cubic ordered MgTe0.25Se0.75 in Pm-3m, cubic, biaxial ε_∥ = +1%, (111) plane by HISS -> theoretical lowest direct bandgap 2.310 eV, energy difference ΔE with respect to the unstrained lattice 1.814 meV/atom, mean in-plane stress (negative in compression) 1.310 GPa
α-quartz silica in P3221, trigonal by vdW-DF2 -> theoretical lowest direct bandgap 5.750 eV [experimental value: SiO2 (P42/mnm): optical gap = 8.75 eV (single crystal, 290 K, optical absorption threshold)]
anatase hafnium oxide in I41/amd, tetragonal, uniaxial [001] strain of +2%, laterally clamped by BEEF-vdW -> theoretical lowest direct bandgap 4.743 eV [experimental value: unstrained HfO2 (monoclinic, P21/c): smallest direct gap = 5.61 eV (powder, 300 K, diffuse reflectance)]
rhombohedral cesium copper bismuth chloride (CsCu2BiCl6) in R-3, rhombohedral, [0001] axis strained uniaxially by -3% by RS-DDH -> theoretical lowest direct bandgap 4.595 eV
1T-platinum disulfide in P-3m1, trigonal, (10-10) biaxial strain, ε_∥ = +3%, ε_⊥ = 0 by r2SCAN+D3(BJ) -> theoretical lowest direct bandgap 1.039 eV
tetragonal strontium magnesium titanium nitride (SrMgTi2N4) in P4mm, tetragonal by DD-RSH-CAM -> theoretical lowest direct bandgap 2.196 eV
B3AlSb3As in Amm2, at 1.5 GPa by HSE06 -> theoretical lowest direct bandgap 1.104 eV
trigonal CaInGeH in P3m1, trigonal by LDA -> theoretical lowest direct bandgap 1.207 eV
B20 RuGe in P213, cubic, biaxial ε_∥ = +2.25%, (111) plane by LAK -> theoretical lowest direct bandgap 0.283 eV [experimental value: unstrained RuGe (B20 cubic, P213): band gap = 0.15 eV (ceramic, electrical resistivity)]
tetragonal Sr2Ca2SbBiO in I4mm, tetragonal, [001] axis strained uniaxially by -2% by MS-PBEl -> theoretical lowest direct bandgap 1.155 eV
cubic ordered FrBa0.5Sr0.5F3 in Fm-3m, cubic, biaxial ε_∥ = +1%, (111) plane by HSE06 -> theoretical lowest direct bandgap 7.413 eV, energy difference ΔE with respect to the unstrained lattice 0.715 meV/atom, mean in-plane stress (negative in compression) 0.483 GPa
tetragonal lithium barium scandium arsenide (LiBaScAs2) in I-4m2, tetragonal, using the LiBaScP2 cell parameters by HSE06 -> theoretical lowest direct bandgap 1.442 eV
RbBiSTe in R3m, on the lattice of CsBiSTe by DD-PBE0 -> theoretical lowest direct bandgap 1.977 eV
beta-molybdenum disilicide by r2SCAN -> theoretical lowest direct bandgap 0.692 eV
monoclinic SnSi2Ge3 in Cm, monoclinic by HSE06 -> theoretical lowest direct bandgap 1.184 eV, direction-averaged hole mass m_h (harmonic mean) 0.131 mₑ
monoclinic yttrium niobate in P2/c, monoclinic, [100] axis strained uniaxially by -2.4% by optB88-vdW -> theoretical lowest direct bandgap 3.776 eV [experimental value: unstrained YNbO4 (C2/c): optical gap = 4.3 eV (luminescence excitation spectrum)]
Cu2O in Pn-3m, +3% biaxial strain in the (110) plane by PBE0 -> theoretical lowest direct bandgap 2.649 eV [experimental value: unstrained Cu2O (Pn-3m): band gap = 2.2 eV (0 K)]
tetragonal lithium yttrium selenide (LiYSe2) in I41/amd, tetragonal by WC -> theoretical lowest direct bandgap 1.483 eV
tetragonal RbNa4CuO2Se in P4/mmm, tetragonal by HSE06 -> theoretical lowest direct bandgap 2.628 eV
rhombohedral Cd3BeS2Se2 in R3m, rhombohedral by MS-PBEl -> theoretical lowest direct bandgap 1.334 eV
orthorhombic RbMg3ZnPAs2 in Pmm2, orthorhombic, using the CsMg3ZnPAs2 cell parameters by HSE06 -> theoretical lowest direct bandgap 1.800 eV
monoclinic K2S2O5 in P21/m, monoclinic, biaxial ε_∥ = -0.75%, (001) plane by PBEsol -> theoretical lowest direct bandgap 3.407 eV
trigonal barium hafnium vanadium oxide (BaHfV2O8) in P-3m1, trigonal by DSH -> theoretical lowest direct bandgap 6.376 eV
orthorhombic Pb2TiSe2S2 in Fmm2, orthorhombic by HSE06 -> theoretical lowest direct bandgap 2.185 eV, direction-averaged hole mass m_h (harmonic mean) 0.365 mₑ